Calculated properties

α-molybdenum diboride (P6/mmm) by DFT-r2SCAN -> volume 8.8 Å³/atom; vs experiment: volume 8.14 Å³/atom (diffraction)
HfZrO4 (P-421m) by DFT-r2SCAN -> volume 12.7 Å³/atom
In1 N4 Sc2 Y1 (C2/m) by DFT-PBEsol -> volume 12.3 Å³/atom
NaCl-type lithium hydride by MACE-MPA-0 (machine-learned potential) -> volume 8.0 Å³/atom; vs experiment: volume 8.16 Å³/atom (diffraction)
β-copper monochloride by DFT-PBE -> volume 20.0 Å³/atom; vs experiment: volume 21.25 Å³/atom (diffraction)
corundum-type In2O3 (R-3c) by DFT (LDA) -> volume 12.6 Å³/atom; vs experiment: volume 12.61 Å³/atom (diffraction)
HgTe (F-43m) by DFT-PBEsol -> volume 34.6 Å³/atom; vs experiment: volume 34.01 Å³/atom (diffraction)
bct carbon (I4/mmm) by MEAM (force field) -> volume 6.0 Å³/atom; vs experiment: C (Fd-3m): volume 5.67 Å³/atom (323 K, diffraction)
beta-Si3N4 (P63/m) by DFT-PBE -> volume 10.6 Å³/atom; vs experiment: volume 10.39 Å³/atom (150 K, diffraction)
α-elemental chromium by MEAM (force field) -> volume 12.0 Å³/atom; vs experiment: volume 11.99 Å³/atom (diffraction)
LiC (Immm) by DFT-r2SCAN -> volume 11.7 Å³/atom; vs experiment: volume 11.99 Å³/atom (diffraction)
RuAl (ruthenium monoaluminide) (R-3m) by DFT-PBE -> volume 13.5 Å³/atom; vs experiment: RuAl (Pm-3m): volume 13.39 Å³/atom (diffraction)
In2Al3P3As2 (R3m) by DFT-PBEsol -> volume 23.3 Å³/atom
Cu1 I4 Na3 (P-43m) by DFT-r2SCAN -> volume 39.4 Å³/atom
ordered Sn0.25Si0.25Ge0.5 (I-42d) by DFT-r2SCAN -> volume 24.6 Å³/atom
Pb7S6Se (C2/m) by DFT-r2SCAN -> volume 27.0 Å³/atom
ScHf4AlN2 (P-6m2) by DFT-PBEsol -> volume 16.4 Å³/atom
ordered Cd0.5Mg0.5Te (P3m1) by PET-MAD-S 1.6 (machine-learned potential) -> volume 34.5 Å³/atom
L12 FePd3 by DFT-PBEsol -> volume 14.1 Å³/atom
Al1 N6 Sc4 Y1 (Cm) by PET-OMat-S (machine-learned potential) -> volume 11.6 Å³/atom
Cs1 F3 In1 (Fm-3m) by PBEsol+D3(BJ) -> volume 19.8 Å³/atom
A15 Nb3Pb (Pm-3n) by MACE-MPA-0 (machine-learned potential) -> volume 19.4 Å³/atom; vs experiment: volume 18.96 Å³/atom (diffraction)
SnGe3 (P-4m2) by DFT-PBE -> volume 26.9 Å³/atom
B2 ScAg (Pm-3m) by DFT-PBE -> volume 20.4 Å³/atom; vs experiment: volume 19.86 Å³/atom (diffraction)
ordered NiGe0.5Si0.5 (P21/m) by MACE-MPA-0 (machine-learned potential) -> volume 12.9 Å³/atom
As (Cmce) by optB88-vdW -> volume 25.0 Å³/atom; vs experiment: volume 22.43 Å³/atom (diffraction)
As3 O14 Sb1 Si2 (P3) by SevenNet-0 (machine-learned potential) -> volume 13.9 Å³/atom
Ge2 Mg1 O6 Zn1 (R3) by DFT (LDA) -> volume 9.6 Å³/atom
Co1 Ru1 (Cmcm) by DFT-PBEsol -> volume 11.7 Å³/atom
Sb1 Sc1 Se1 Te2 (R3m) by rVV10 -> volume 30.3 Å³/atom
ordered Al0.75Ga0.25N (P-43m) by PBEsol+D3(BJ)-ATM -> volume 10.5 Å³/atom
Ag1 C1 Na1 O3 (P63/mmc) by DFT-PBE -> volume 13.1 Å³/atom